Ba2 Ir1 N1 Zn1 (P4/mmm), +1% [110] uniaxial strain
functional: rev-vdW-DF2
remark: without LO-TO splitting
highest phonon wavenumber at q = 0 (without LO–TO splitting): 785 cm^-1

Ba3 O7 Ti2 (I4/mmm)
functional: GW (G0W0 from r2SCAN)
calculated direct gap Eg,dir: 3.607 eV

Cl6 Ge1 K1 Li1 (F-43m)
functional: PET-OMat-S (machine-learned potential)
remark: without LO-TO splitting
highest phonon wavenumber at q = 0 (without LO–TO splitting): 304 cm^-1

ZnHOF (R3m), started as Cm
functional: r2SCAN meta-GGA
ε(0): 7

SnHgBe2Te4 (P3m1)
functional: r2SCAN meta-GGA
theoretical density: 5.887 g/cc
average nearest-neighbor distance ⟨dNN⟩: 2.631 angstrom
unit-cell edge length a: 4.143 angstrom
c lattice constant: 16.09 angstrom
avg. NN distance at the Sn site (4 neighbors): 3.125 angstrom

Ca2 Si1 Sr1 (P4/mmm)
functional: r2SCAN meta-GGA
E_form: -0.2 eV/atom

Al3 Hg3 O2 S1 Sb3 (Cm)
functional: SevenNet-l3i5 (machine-learned potential)
remark: without LO-TO splitting
highest phonon wavenumber at q = 0 (without LO–TO splitting): 784 cm^-1

iron monoboride (FeB) (P-6m2), under biaxial strain of +1.5% in the (11-20) plane
functional: SCAN
atomic volume: 8 Å^3/atom
lab value: unstrained FeB (Pnma): volume 8.23 Å³/atom (300 K, diffraction)

SiGe4C (P3m1), at 3 GPa
functional: AM05+SOC
average DOS within approximately ±0.2 eV of the Fermi level: 0.087 states/eV per atom

ordered Sn0.5Ge0.5 (F-43m), under an applied pressure of 1 GPa
functional: r2SCAN+D3(BJ)
average DOS within approximately ±0.2 eV of the Fermi level: 0.011 states/eV per atom

ordered Ga0.5Al0.5P0.25Sb0.75 (Pmm2)
functional: AM05
calculated direct gap Eg,dir: 0.257 eV

β-zirconium monosilicide (Cmcm), under biaxial strain of +3% in the (010) plane, other dimensions fixed
functional: GGA-PBEsol
average DOS within approximately ±0.2 eV of the Fermi level: 0.320 states/eV per atom
strain energy per atom: 33.37 meV atom⁻¹
mean in-plane stress (negative in compression): 9.569 GPa

P4 Ru6 Ti1 (P-6m2)
functional: GGA-PBEsol
remark: without LO-TO splitting
highest phonon wavenumber at q = 0 (without LO–TO splitting): 484 cm^-1

Rh1 Ta1 (Pnma)
functional: r2SCAN meta-GGA
atomic volume: 16 Å^3/atom

N3 Y2 Zr1 (P-3m1)
functional: GGA-PBEsol
elastic stiffness constant C33: 391.6 GPa
elastic stiffness constant C44: 156.6 GPa
ν_VRH: 0.208
vL (polycrystal): 7.857 km/s
transverse sound velocity vt of the polycrystalline aggregate: 4.771 km/s
θD from the mean sound velocity: 662.6 K

C2 Si1 Ti1 (R3m)
functional: GLLB-SC
remark: doubtful
mh* (harmonic average over directions): 1.421 m_0

Ba1 Cu2 Ge2 Sc1 (P-3m1), keeping the BaYCu2Ge2 lattice
functional: OFR2
calculated Eg: 0.0 eV

cubic calcium metasilicate perovskite, under biaxial strain of +3% in the (110) plane
functional: CHGNet 0.3.0+D3(BJ) (machine-learned potential)
atomic volume: 10 Å^3/atom
lab value: unstrained CaSiO3 (P-1): volume 13.26 Å³/atom (diffraction)

ordered SrMgSe0.5S1.5 (Pmm2)
functional: MS1
E_form: -1.8 eV/atom

S2 Te5 Zn7 (R3m)
functional: r2SCAN meta-GGA
softest optical mode frequency at q = 0 (negative if unstable): 26.16 cm^-1
orientation-averaged phonon thermal conductivity at 300 K: 6.243 W/(m K)
300 K lattice thermal conductivity (LTC) transverse to the c axis: 6.405 W/(m K)
phonon thermal conductivity along the c-axis at 300 K: 5.919 W/(m K)
directionally averaged lattice thermal conductivity at 300 K without isotope scattering: 6.390 W/(m K)

Si2ZrTiO8 (Cmm2)
functional: DFT-LDA
calculated Eg: 1.8 eV

ordered In0.5Ga0.5Te (I4/mcm)
functional: r2SCAN meta-GGA
atomic volume: 31 Å^3/atom

ordered AuAlS0.5Se1.5 (C2)
functional: GGA-PBEsol
Hill-averaged shear modulus GH: 13.71 GPa
Hill Young's modulus EH: 36.90 GPa
frequency of the highest optical mode at Γ in the computed cell: 379.1 cm^-1
ν_VRH: 0.346
vL (polycrystal): 2.961 km/s
transverse sound velocity vt of the polycrystalline aggregate: 1.437 km/s

ordered CdS0.75Se0.125Te0.125 (R3m)
functional: r2SCAN+D3(BJ)-ATM+SOC
calculated Eg: 0.0 eV